Calculations on Pt2P3N (P21) (uniaxially strained by -1.5% along [010]) with DFT-r2SCAN yield a computed band-gap energy of 0.4 eV.
With DFT-HSE06, we obtain for RhMn3 (Pm-3m) a density of states N(E) averaged over approximately EF ± 0.2 eV of 0.655 states/eV per atom and a Fermi velocity averaged over the Fermi surface of 5.736 10⁵ m/s.
Calculations on Cd3Zn2S3Te2 (R3m) with PET-OMat-S (machine-learned potential) yield a bulk modulus B of 46 GPa.
Calculations on Sr2AuSb (Amm2) with DFT-HSE06 (remark: doubtful) yield a computed direct band gap of 0.359 eV.
Calculations on SnTi2 (P-62m) with optPBE-vdW yield an atomic volume of 19 Å³ per atom. Experiment gives SnTi2 (P63/mmc) a volume of 17.81 Å³/atom (diffraction).
With TM, we obtain for InAsO3 (R3m) an atomic volume of 16 Å³ per atom.
Calculations on AuAgRh2Hf8 (I4/mmm) with DFT-r2SCAN yield a density of states N(E) averaged over approximately EF ± 0.4 eV of 0.565 states/eV per atom, a Γ-point frequency of the computational cell's topmost phonon branch of 176.8 cm^-1 and an energy relative to the composition-weighted average of Hf4RhAu and Hf4RhAg in their P4/mmm forms of -1.885 meV per atom.
With DFT-HSE06, we obtain for TaBiBa2O6 (C2/m) a ΔEf of -2.6 eV atom⁻¹.
With DFT-r2SCAN, we obtain for ceria (ceric oxide) (Fm-3m) ([001], [110] shear strain component = +4.5%) an energy difference ΔE with respect to the unstrained lattice of 4.693 meV per atom and a shear stress of 2.493 GPa.
With HSEsol, we obtain for PtCaGe (Imm2) (P = 3 GPa) a computed band-gap energy of 0.0 eV.
Calculations on Sb3AlP3As (Amm2) with PET-MAD-S 1.6 (machine-learned potential) (remark: doubtful: it relaxed to a cell whose proportions differ from the given one's by over 8%) yield a Debye temperature ΘD from the average sound velocity of 201.8 K.
With DFT-PBEsol, we obtain for germylpotassium (P21/m) a relative permittivity εr (electronic contribution, averaged over directions) of 4.164 and an isotropically averaged refractive index n(λ → ∞) of 2.041.
With OFR2, we obtain for AlPd2Y (P63/mmc) (P = 6 GPa) a density of states N(E) averaged over approximately EF ± 0.2 eV of 0.549 states/eV per atom.
With DFT-r2SCAN, we obtain for NiPt2Fe (P4/mmm) (+1% biaxial strain parallel to (001)) a lattice strain perpendicular to the (001) planes of -1.157 %.
Calculations on W4Zn3CaO16 (P2) with DFT-r2SCAN yield an atomic volume of 11 Å³ per atom.
With rVV10, we obtain for Hf3Se4Te2 (P-3m1) a lowest zone-centre optic mode frequency (negative when imaginary) of 17.66 cm^-1.
With BEEF-vdW, we obtain for HgNa2Br2Cl2 (Cmmm) an atomic volume of 28 Å³ per atom.
Calculations on Al5Ag (C2/m) with r2SCAN+rVV10 yield a density of states N(E) averaged over approximately EF ± 0.4 eV of 0.356 states/eV per atom.
Calculations on Ru2Nb (P63/mmc) (lattice fixed to that of MoRu2) with DFT-r2SCAN yield an average nearest-neighbor distance of 2.640 Å and an average Nb-site bond length (12 nearest neighbors) of 2.744 Å.
Calculations on MgCd3Se4 (P-43m) with DFT-PBEsol yield a ΔEf of -0.7 eV atom⁻¹.
With PBEsol+SOC, we obtain for In2PdHf (P4/mmm) an atomic volume of 19 Å³ per atom.
With rev-vdW-DF2, we obtain for TaNb3Se8 (R-3m) (remark: doubtful: it includes the strain energy of another functional's geometry) an energy relative to the composition-weighted average of TaSe2 and NbSe2 in their R-3m forms of -1.188 meV per atom.
Calculations on AgZr5 (P4/mmm) with DFT-PBEsol yield a density of states N(E) averaged over approximately EF ± 0.2 eV of 1.040 states/eV per atom, a Voigt–Reuss–Hill shear modulus of 38.39 GPa, a Hill-averaged Young's modulus of 102.3 GPa, a C11 of 156.1 GPa, a C12 of 53.34 GPa and a C13 of 91.17 GPa.
Calculations on Pb3GeO8 (R-3) (lattice fixed to that of Sn3GeO8) with MS2 yield a computed band-gap energy of 0.2 eV.
Calculations on ZnCuAuTi (F-43m) with WC yield an atomic volume of 15 Å³ per atom.
Calculations on TlSe-type InGaTe2 (I4/mcm) (+2% biaxial strain in the (110) plane, other dimensions held) with HISS yield a computed band-gap energy of 0.5 eV.
Calculations on MgHgS2 (Pmmn) with DFT-r2SCAN yield an atomic volume of 20 Å³ per atom.
Calculations on molybdenum monophosphide (P-6m2) (-2% biaxial strain parallel to (11-20)) with DFT-r2SCAN yield a computed band-gap energy of 0.0 eV. Experiment gives unstrained MoP (P-6m2) a band gap of 0 eV (a metal, no gap).
With DFT-PBEsol, we obtain for CdAl2S4 (P-42m) a ΔEf of -1.0 eV atom⁻¹.
With DFT-r2SCAN, we obtain for Zn3Cd2MgO6 (R3) an atomic volume of 13 Å³ per atom.
With DFT-PBEsol, we obtain for MgCd6S7 (R3m) a bulk modulus B of 61 GPa.
Calculations on AlB2-type magnesium diboride (P6/mmm) with DFT-r2SCAN yield an atomic volume of 10 Å³ per atom. Experiment gives MgB2 (P6/mmm) a volume of 9.68 Å³/atom (diffraction).